First-principles data

## YCo₃Ni₂ [P6/mmm], (112̄1) face
r²SCAN results
surface energy: 2.02 J/m2

## Ir3Ge4 [Pnma]
r²SCAN results
volume: 16.0 Å³/atom

## LiAg₅Cd₄ [P1̄], (201) face
r²SCAN results
work function: 4.26 eV

## TiTa₄S₁₀ [R3m]
r²SCAN results
bulk modulus: 40 GPa

## NaBr [P63/mmc]
HSE results
calculated least direct gap: 5.19 eV
experiment: NaBr (Fm-3m): band gap 7.7 eV (single crystal)

## EuGeBr [P-3m1]
HSE results
calculated band gap: 0.00 eV

## K₂Th₂Se₅ [Cmcm], (010) face
r2SCAN+rVV10 results
surface energy: 0.54 J/m2

## CsLu2Cu3Se5 [Cmcm], (130) surface
r²SCAN results
ionization potential: 4.18 eV

## ZrCo2Si2 [I4/mmm]
r²SCAN results
magnetic moment: 0.00 μB/atom

## NiZn₃ [I4/mmm]
r²SCAN results
density: 8.40 g/cm³
energy above competing phases: 29 meV/atom
cohesive energy: 2.42 eV/atom
states at Fermi level: 0.26 per eV per atom

## MgO [Fm-3m]
r2SCAN+U+rVV10 results
magnetic moment: 0.00 μB/atom

## Tl2HfO3 [P21/m]
HSE results
calculated least direct gap: 2.39 eV
calculated band gap with spin-orbit coupling: 1.90 eV

## Cu₂SiS₃ [Cmc2₁]
HSE results
calculated band gap: 2.38 eV
experiment: Cu2SiS3 (Cc): band gap 2.56 eV (powder)

## Zn₁₇FeW₁₈N₃₆ [C2/m]
r²SCAN results
magnetic moment: 0.00 μB/atom

## LiGe₂N₃ [Cmc2₁]
HSE results
formation energy: -0.37 eV/atom

## Pd₇SnSb₂ [P2₁/m], (010) face
r²SCAN results
work function: 4.74 eV

## Ba₃GeO₅ [I4/mcm]
HSE results
calculated band gap: 4.55 eV

## shandite-type Co₃InSnS₂, (101̄7) face, no spin
r2SCAN+rVV10 results
remark: may be polar
surface energy: 1.53 J/m2

## Sr₃Si₂As₄ [C2/c]
HSE results
calculated band gap: 1.50 eV

## Ba₂PrRuO₆ [C2/m]
HSE results
remark: 4f levels left out
calculated least direct gap: 2.48 eV

## AgAsS [Pnma]
QSGW results
calculated band gap: 0.97 eV

## V₅Si₃B [P6₃/mcm]
r²SCAN results
formation energy: -0.68 eV/atom

## Sb3TeSe6 [P21/m]
r2SCAN+rVV10 results
density: 5.45 g/cm³
energy above competing phases: 80 meV/atom
cohesive energy: 2.85 eV/atom
states at Fermi level: 0.09 per eV per atom

## TiMnSi2 [Pbam]
r²SCAN results
density: 5.01 g/cm³
energy above competing phases: -16 meV/atom
cohesive energy: 4.89 eV/atom
states at Fermi level: 0.31 per eV per atom